Simulation summary

According to LDA, Co$_{2}$Pt$_{2}$PdNi (P4mm, #99) (biaxially strained by +1.5% in the (001) plane) has a net magnetization of 0.90 Bohr magnetons per atom. At the r²SCAN level, VIn$_{3}$O$_{6}$ (R3, #146) ((10$\bar{1}$0)-layered antiferromagnetic order) shows a net magnetization of 0.00 Bohr magnetons per atom. At the vdW-DF-cx level, SrIrPdO$_{6}$ (P312, #149) shows a net magnetization of 0.27 Bohr magnetons per atom. At the PBEsol level, CuMoF6 (R-3) shows a net magnetization of 0.12 Bohr magnetons per atom. According to r²SCAN, MnNi$_{5}$Cu$_{2}$ (I4/mmm, #139) has a net magnetization of 0.79 Bohr magnetons per atom. According to PBEsol, ScIr2Co (P4/mmm) has a net magnetization of 0.16 Bohr magnetons per atom. According to HSE06, MgMnIn$_{4}$Se$_{8}$ (R3m, #160) (remark: not the ground state) has a net magnetization of 0.36 Bohr magnetons per atom. According to r²SCAN+rVV10, 2H-vanadium ditelluride (P6$_{3}$/mmc, #194) has a net magnetization of 0.33 Bohr magnetons per atom. At the optB86b-vdW level, HfTi$_{2}$Cr$_{2}$N$_{5}$ (R3m, #160) (biaxially strained by +2.4% in the (0001) plane) shows a net magnetization of 0.52 Bohr magnetons per atom. At the mBEEF level, Heusler FeCo$_{2}$Ga (biaxially strained by +1.6% in the (001) plane, cell otherwise fixed) shows a net magnetization of 1.26 Bohr magnetons per atom. In experiments on unstrained FeCo2Ga (Fm-3m), the saturation moment per atom is 1.292 μB. At the mBEEF level, Fe$_{2}$WCSn (P4/mmm, #123) (biaxially strained by -2% in the (001) plane) shows a net magnetization of 0.74 Bohr magnetons per atom. According to r²SCAN, MnFe$_{2}$Ni (P4/mmm, #123) (biaxially strained by -1.6% in the (001) plane) has a net magnetization of 2.45 Bohr magnetons per atom. At the LC-ωPBE level, rhombohedral BiFeO3 (R3c) (+1.8% shear strain between [0001] and [11-20]) shows a net magnetization of 0.00 Bohr magnetons per atom. Experiment gives BiFeO3 (perovskite) a saturation moment per atom of 0.01 μB (in a saturating field, 5 K, weak ferromagnetism of canted antiferromagnet, epitaxial film, SQUID magnetometry). According to MGGAC, CrFe$_{2}$Ni$_{9}$ (P4/mmm, #123) has a net magnetization of 1.24 Bohr magnetons per atom. According to PBEsol, Ta2VO6 (P42/mnm) (-1% biaxial strain in the (100) plane) (remark: not the ground state) has a net magnetization of 0.31 Bohr magnetons per atom. According to PBEsol, RuNiPd4 (Amm2) has a net magnetization of 0.32 Bohr magnetons per atom. According to PBEsol, Co$_{3}$Al$_{2}$Si (P$\bar{3}$m1, #164) has a net magnetization of 0.20 Bohr magnetons per atom. According to mBEEF, Fe$_{2}$PtMnNi$_{4}$ (P4/mmm, #123) has a net magnetization of 1.60 Bohr magnetons per atom. According to r²SCAN, Co$_{4}$Pd$_{3}$Pt$_{2}$ (C2/m, #12) (in the Co$_{4}$Pd$_{3}$Ni$_{2}$ lattice) has a net magnetization of 1.06 Bohr magnetons per atom. At the OFR2 level, Cr$_{5}$Ir (P4/mmm, #123) (remark: doubtful) shows a net magnetization of 0.35 Bohr magnetons per atom. At the r²SCAN level, Fe$_{4}$IrNiSi$_{2}$ (P$\bar{4}$m2, #115) shows a net magnetization of 1.34 Bohr magnetons per atom. According to HSE06, CoPt$_{4}$Fe$_{3}$ (I4/mmm, #139) (remark: not the ground state) has a net magnetization of 1.41 Bohr magnetons per atom. At the HSE06 level, Rb$_{2}$CuVCl$_{6}$ (P$\bar{3}$m1, #164) shows a net magnetization of 0.20 Bohr magnetons per atom. At the r²SCAN level, U$_{2}$Co$_{3}$Si (P6$_{3}$/mmc, #194) shows a net magnetization of 0.39 Bohr magnetons per atom.